Crystal	Space group	System	Method	Result	measured
PbAlVO5	No. 144	-	r²SCAN+rVV10	volume 15 Å³ per atom	-
CsLa2AgSe4	C2/m	-	r²SCAN+rVV10	magnetic moment 0.0 μB per atom	-
Li2PbCd21Se24	R3	-	r²SCAN+rVV10	magnetic moment 0.0 μB per atom	-
CuInZrS3(010) surface	No. 63	alternative termination	r2SCAN meta-GGA	surface energy 0.2 J/m²	-
Ag4ScSn3Te8	R-3m	(11-20) surface	r2SCAN meta-GGA	surface energy 0.3 J/m²	-
TaN2H2	R3m	-	r²SCAN+rVV10	bulk modulus 90 GPa	-
Lu2WO6	P42/mnm	-	r²SCANh	volume 13 Å³ per atom	Lu2WO6 (P2/c): volume 11.96 Å³/atom (300 K, diffraction)
tungstenite (WS2)	No. 194	(0001)-oriented surface	the study of adsorption in HSE06+D4 (starting from r²SCAN+rVV10's structures)	adsorption energy of CO by HSE06+D4 -0.13 eV	-
Ca4Ti3O10	No. 61	-	r2SCAN meta-GGA	formation energy -3.4 eV per atom	formation enthalpy -5664.7 kJ/mol, or -3.4536 eV/atom (298 K)
Cu5Ga2Al3O10	No. 12	-	r2SCAN meta-GGA	volume 10 Å³ per atom	-
AlI3	No. 14	-	r²SCAN+rVV10	bulk modulus 9 GPa	-
NaAlO2	No. 62	-	r²SCAN+rVV10	formation energy -2.8 eV per atom	NaAlO2 (Pna21): formation enthalpy -273 kcal/mol, or -2.96 eV/atom (298 K)
Ti2V2Mo6ZnGe3C8	No. 39	-	r2SCAN meta-GGA	formation energy -0.3 eV per atom	-
tetrarooseveltite (BiAsO4)	-	-	a fit to the RPA's screening (on r²SCAN's bands)	inverse range of the screening 1.38 Å⁻¹	-
CuHgBeAlTe4	P2221	-	r²SCAN+rVV10	density 6.13 g/cm³; energy above competing phases 26 meV/atom; cohesive energy 3.14 eV/atom	-
K2S	No. 38	P_S defect	r²SCAN+rVV10, against HSE06's band edges	defect's donor level, below the conduction-band bottom 2.36 eV; defect's acceptor level, above the valence-band top 1.81 eV; defect's deepest level, from the nearer band edge 1.42 eV	-
Co4Pt20BP3	P4/mmm	(001) surface, slab: large	learned potential, on a structure that it relaxed and DFT didn't	adsorption energy of H2O by a learned potential, on a structure that it relaxed and DFT didn't -0.71 eV; adsorption energy of NH3 by a learned potential, on a structure that it relaxed and DFT didn't -1.61 eV; adsorption energy of H2O less that of NH3 by a learned potential, on a structure that it relaxed and DFT didn't 0.91 eV	-
half-Heusler MnPtSb(100) surface	-	-	r2SCAN meta-GGA	work function 4.6 eV	-
CeB4	P4/mbm	-	DFT (PBEsol)	density 5.93 g/cm³; energy above competing phases -125 meV/atom; states at Fermi level 0.62 per eV per atom	density 5.74 g/cm³ (theoretical density)
HfZrNi2	Amm2	-	r²SCAN, from the Fermi surface	mean plasma frequency 3.72 eV	-
Ca2LaMg2Ge2O8(AsO4)	I41/acd	ion: Mn2+	a hybrid's calculation of manganese's light (HSE06 ΔSCF on r²SCAN+U's structure, scaled to measurement)	energy of Mn²⁺'s emission 1.48 eV	-
LiBiS2	No. 15	-	r²SCAN+rVV10	formation energy -0.9 eV per atom	-
Sr2IrSbO6(11-2) surface	No. 14	-	r2SCAN meta-GGA	surface energy 1.3 J/m²	-
La2Y2O4TeF2	No. 139	-	r2SCAN meta-GGA	shear modulus 44 GPa; Young's modulus 115 GPa	-